Formula & Space group & Theory & Result & measured \\
\hline
LiLuS2 (lithium lutetium sulfide) & R-3m & DFT-LDA & mean electron effective mass 0.38 electron masses & - \\
V6CoPd intermetallic & Pm-3 & SevenNet-l3i5 (machine-learned potential) & lowest optical phonon at the zone centre (negative if imaginary) 145.0 cm⁻¹ & - \\
CuGeO3 & R3c & GGA-PBEsol & volume 9.6 Å³ per atom & CuGeO3 (Pmma): volume 11.95 Å³/atom (diffraction) \\
Sc5Ag4Sn intermetallic & P4/mmm & r²SCAN & density 6.266 g/cm³; mean distance to the nearest neighbour 2.969 Å; lattice constant a 3.448 Å; lattice constant c 17.28 Å; mean distance from the Sn site to its 14 nearest neighbours 3.269 Å & - \\